Within r2SCAN+rVV10, wolframite-type ScNbO4 in P2/c is found to have an electrons' distance to the next band at their edge of 0.11 eV, a holes' least distance to the next band, among the states near their edge of 0.00 eV, a hole mass in the lightest direction of 2.12 mₑ, a hole mass in the heaviest direction of 4.97 mₑ, a distance from the holes' edge to the other spin's of 0.00 eV and a holes' distance to the next band at their edge of 0.28 eV.
The (2 0 1) facet of barium metatantalate in Pmma, No. 51 was studied in r²SCAN (remark: may be polar), where its surface energy equals 1.14 J/m².
Within r²SCAN, the (1 0 1) facet of Mg2Rh3Sn in Cmmm, No. 65 is found to have a surface energy of 1.91 J/m².
CsHf2I9 in P2/c was studied in r2SCAN+rVV10, where its density equals 5.46 g/cm³, its energy above competing phases equals 3 meV/atom and its cohesive energy equals 3.45 eV/atom.
ZrMnIr in Imma, No. 74 was studied in r²SCAN, where its largest atomic moment equals 3.17 μB, its magnetisation equals 0.00 T, its size of the spin polarisation at Fermi level equals 0.00 % and its lead of parallel spins over the best other order equals -76 meV per magnetic atom.
The (0 0 1) facet of YZrGa in I4/mmm, No. 139 was studied in PBEsol, where its surface energy equals 0.93 J/m².
Within r²SCAN, Mn3Pd9Ga3Al in P4/mmm, No. 123 (remark: the magnetic order is undecided) is found to have a largest atomic moment of 4.09 μB, a magnetisation of 0.67 T and a size of the spin polarisation at Fermi level of 9 %.
NiPt3Si4 in P2_1/m, No. 11 was studied in r²SCAN, where its density equals 10.97 g/cm³, its energy above competing phases equals 5 meV/atom, its cohesive energy equals 5.67 eV/atom and its states at Fermi level equals 0.26 per eV per atom.
The (0001) facet of Sc2GeTe4 in R-3m, No. 166 was studied in band alignment in G0W0 (on r2SCAN's bands), where its ionisation energy by G0W0 equals 5.87 eV and its electron affinity by G0W0 at the most stable face equals 4.65 eV.
Within r2SCAN+U, Ca3SnV4(PO4)8 in Cm, No. 8 is found to have a volume of 12.2 Å³ per atom.
Within r2SCAN+rVV10, Ce3In in Pm-3m is found to have a volume of 28.4 Å³ per atom.
Within r²SCAN, HfMoAl in Imma, No. 74 is found to have a density of 9.53 g/cm³, an energy above competing phases of 13 meV/atom, a cohesive energy of 5.54 eV/atom and a states at Fermi level of 0.71 per eV per atom.
Within r²SCAN, the (1 0 0) facet of Cu2Mo3Se4 in P-1, No. 2 is found to have a work function of 5.09 eV.
Within r2SCAN+rVV10, potassium metaantimonate in Fd-3m, No. 227 is found to have a volume of 14.3 Å³ per atom. Experimentally, KSbO3 (R-3) has a volume of 15.11 Å³/atom (diffraction).
Ba3Ca2Si2N6 in C2/c, No. 15 was studied in r²SCAN, where its shear modulus equals 36 GPa and its Young's modulus equals 93 GPa.
KGd(CO3)F2 in Fddd was studied in PBEsol ΔSCF, scaled to measurement, where its estimated energy of Ce³⁺'s lowest 4f-5d absorption equals 3.83 eV.
Within r²SCAN, AgAu5 in C2/m, No. 12 is found to have an energy of formation of -0.04 eV per atom.
The (0001) surface of InSiTe3 in P-31m was studied in r2SCAN+rVV10, where its semilocal ionisation energy equals 5.36 eV and its semilocal electron affinity equals 4.72 eV.
Within HSE06, tin dibromide in Pnma, No. 62 is found to have a calculated least direct gap of 3.17 eV and a calculated band gap with spin-orbit coupling of 3.06 eV. In experiments on SnBr2 (Pnma), the band gap is 3.4 eV and the band gap is 3.4 eV (powder, 300 K, diffuse reflectance).
Within PBEsol, Zr4TiSiSb2 in I4/mcm, No. 140 is found to have an energy of formation of -0.86 eV per atom.
CuZr4Se4S4 in F-43m, No. 216 was studied in r²SCAN, where its energy of formation equals -1.55 eV per atom.
Within an optimally tuned hybrid (PBE-based), farringtonite magnesium orthophosphate is found to have a calculated excess of the least direct gap over the band gap, by the optimally tuned hybrid of 0.03 eV, a tuned share of exact exchange at short range of 37.9 % and a spread of the Wannier function that it's tuned on of 1.48 Å².
Within the study of a defect in DD-RSH-CAM (on r2SCAN+rVV10's structures), a nitrogen interstitial (N_i) in ordered Sb2Se2.625S0.375 in P-1, No. 2 is found to have a defect's donor level by DD-RSH-CAM, below the conduction-band bottom of 1.01 eV, a defect's acceptor level by DD-RSH-CAM, above the valence-band top of 0.52 eV and a defect's deepest level by DD-RSH-CAM, from the nearer band edge of 0.52 eV.
Y3CuO in Cmcm, No. 63 was studied in r²SCAN, where its volume equals 20.4 Å³ per atom.
SrYScTe4 in P2/m was studied in r²SCAN, where its density equals 4.97 g/cm³, its energy above competing phases equals 28 meV/atom and its cohesive energy equals 4.39 eV/atom.
ordered Ga1.75Al0.25O3 in P-1, No. 2 was studied in r2SCANh, where its net moment equals 0.00 μB per atom.
Within PBEsol, the (11-20) facet of MnBe2Si in R3m, No. 160 (remark: perhaps lowered by a distortion) is found to have a surface energy of 1.62 J/m².
BaSe2S in P-42_1m, No. 113 was studied in r2SCAN+rVV10, where its energy of formation equals -1.24 eV per atom.
Within r²SCAN, the (11-21) facet of Li2BaPt3 in P6/mmm, No. 191 is found to have a surface energy of 1.06 J/m².
Ir4CuB3 in Pmmm, No. 47 was studied in r²SCAN, where its net moment equals 0.00 μB per atom.
Within HSE06, Sr2Ga2O5 in Pbca is found to have a calculated band gap of 4.82 eV.
Within r2SCAN+U, Mn7Si3O14 in P2_1, No. 4 is found to have a largest atomic moment of 4.24 μB, a magnetisation of 0.00 T and a lead of parallel spins over the best other order of -14 meV per magnetic atom.